DFT results

1. Cu₂WO₅ (C2/m): r2SCAN meta-GGA pressure coefficient of the highest-frequency mode 4.2 cm-1/GPa, mode Grüneisen parameter γ of the highest optical phonon 0.22, minimum mode Grüneisen parameter for frequencies at or above 50 cm-1 -1.1, K 51 GPa
2. ScNiGe (Pnma): r2SCAN meta-GGA pressure coefficient of the highest-frequency mode 4.0 cm-1/GPa, mode Grüneisen parameter γ of the highest optical phonon 1.80, minimum mode Grüneisen parameter for frequencies at or above 50 cm-1 0.6, K 132 GPa
3. GaAl₃N₄ (Cm): r2SCAN meta-GGA pressure coefficient of the highest-frequency mode 4.1 cm-1/GPa, mode Grüneisen parameter γ of the highest optical phonon 1.15, minimum mode Grüneisen parameter for frequencies at or above 50 cm-1 -0.1, K 208 GPa
4. Ni2ZrSb (P63/mmc): r2SCAN meta-GGA pressure coefficient of the highest-frequency mode 3.1 cm-1/GPa, mode Grüneisen parameter γ of the highest optical phonon 2.07, minimum mode Grüneisen parameter for frequencies at or above 50 cm-1 1.3, K 156 GPa
5. Ti₂Ni₂₁B₆ (Fm3̄m): r2SCAN meta-GGA pressure coefficient of the highest-frequency mode 4.1 cm-1/GPa, mode Grüneisen parameter γ of the highest optical phonon 1.75, minimum mode Grüneisen parameter for frequencies at or above 50 cm-1 1.3, K 248 GPa
6. In2SiF6 (Fmmm): r²SCAN+rVV10 pressure coefficient of the highest-frequency mode -5.3 cm-1/GPa, mode Grüneisen parameter γ of the highest optical phonon -0.13, minimum mode Grüneisen parameter for frequencies at or above 50 cm-1 -0.4, K 18 GPa
7. YPd (Cmcm): r2SCAN meta-GGA pressure coefficient of the highest-frequency mode 3.8 cm-1/GPa, mode Grüneisen parameter γ of the highest optical phonon 2.00, minimum mode Grüneisen parameter for frequencies at or above 50 cm-1 0.8, K 87 GPa
8. CrIr₃ (Pm3̄m): r2SCAN meta-GGA pressure coefficient of the highest-frequency mode 1.6 cm-1/GPa, mode Grüneisen parameter γ of the highest optical phonon 2.51, minimum mode Grüneisen parameter for frequencies at or above 50 cm-1 2.3, K 314 GPa
9. Cd4Te3Se (R3m): r²SCAN+rVV10 pressure coefficient of the highest-frequency mode 5.4 cm-1/GPa, mode Grüneisen parameter γ of the highest optical phonon 1.30, minimum mode Grüneisen parameter for frequencies at or above 50 cm-1 0.6, K 45 GPa
10. CaV₂O₄ (C222₁): r²SCAN+U pressure coefficient of the highest-frequency mode 3.3 cm-1/GPa, mode Grüneisen parameter γ of the highest optical phonon 0.93, minimum mode Grüneisen parameter for frequencies at or above 50 cm-1 0.62, K 183 GPa
11. Sr2Co(BO3)2 (C2/m): r²SCAN+U pressure coefficient of the highest-frequency mode 4.9 cm-1/GPa, mode Grüneisen parameter γ of the highest optical phonon 0.42, minimum mode Grüneisen parameter for frequencies at or above 50 cm-1 -0.14, K 106 GPa
12. zircon GdVO₄: r2SCAN meta-GGA pressure coefficient of the highest-frequency mode 5.8 cm-1/GPa, mode Grüneisen parameter γ of the highest optical phonon 0.85, minimum mode Grüneisen parameter for frequencies at or above 50 cm-1 -10.0, K 132 GPa; vs experimental value: bulk modulus 114.6 GPa (powder, ultrasonic measurements)